Computed values

At the DD-RSH-CAM with spin-orbit coupling level, Cs2MgBr4 [#139] shows a computed bandgap of 6.80 eV.

At the HSE06+D3 level, Rb2Te5 [#12] shows a computed bandgap of 0.67 eV.

According to HSE06, silver metagermanate [#19] has a computed bandgap of 1.25 eV. In experiments on Ag2GeO3 (phase not stated), the band gap is 1.8 eV.

At the HSE06 level, ZnSc2O4 spinel shows a computed bandgap of 4.89 eV.

At the r2SCAN+rVV10 level, Ba2HfTiO6 [#99] shows a computed bandgap of 2.95 eV. Experiment gives BaHf0.5Ti0.5O3 (alloy, amorphous) an optical gap of 4.6 eV (film, direct allowed transition fit, spectroscopic ellipsometry).

At the HSE06 level, BaCa3Ti4O12 [#123] shows a computed bandgap of 3.29 eV.

According to DD-r2SCANH with spin-orbit coupling, MgZn2S3 [#36] has a computed bandgap of 4.64 eV.

According to GW (G₀W₀@r2SCAN), Si2BP [I-42d] (start: r²SCAN) has a computed bandgap of 1.07 eV.

At the HSE06 level, ordered Hg0.25Cd0.75Te [#121] shows a computed bandgap of 1.15 eV. As measured, Hg0.25Cd0.75Te (alloy, F-43m) has an optical gap of 1.15 eV (film, electrodeposited as x = 0.72, annealed at 300 C with Hg loss, optical absorption).

At the HSE06 level, LiZnAsO4 [I-4] shows a computed bandgap of 5.23 eV.

According to GW (G₀W₀@r2SCAN), ordered Sn0.25Ge2.75N4 [#6] (start: r²SCAN) has a computed bandgap of 3.78 eV.

According to DD-r2SCANH with spin-orbit coupling, ordered AlSb0.5As0.5 [#122] has a computed bandgap of 1.88 eV.

At the HSE06 level, Cd3ZnS4 [I-42m] shows a computed bandgap of 2.30 eV.

At the r2SCAN+rVV10 level, BaIrGa3 [Imma] shows a computed bandgap of 0.00 eV.

At the HSE06 level, MnGa2F6 [#62] shows a computed bandgap of 5.18 eV.

At the r2SCAN level, α-trisilicon tetranitride shows a computed bandgap of 5.34 eV. Experiment gives Si3N4 (P31c) an optical gap of 5.6 eV (powder, diffuse reflectance edge).

At the HSE06+D3 level, ordered Mg0.8Zn0.2O [#87] shows a computed bandgap of 5.49 eV.

According to r2SCAN+rVV10, pyrochlore lutetium dititanate has a computed bandgap of 3.08 eV.

According to r2SCAN, Cu3HfTe4 [#215] has a computed bandgap of 0.00 eV.

According to HSEsol, Sc2SiSe [#141] has a computed bandgap of 0.00 eV.

At the HSE06 level, ZnGa4As4S [#160] shows a computed bandgap of 1.42 eV.

According to HSE06, MgP4O6Cl10 [P-1] has a computed bandgap of 5.49 eV.

At the HSE06 with spin-orbit coupling level, Bi8Se3 [#166] shows a computed bandgap of 0.00 eV.

According to DD-r2SCANH with spin-orbit coupling, ZrTi2O6 [#136] has a computed bandgap of 3.95 eV.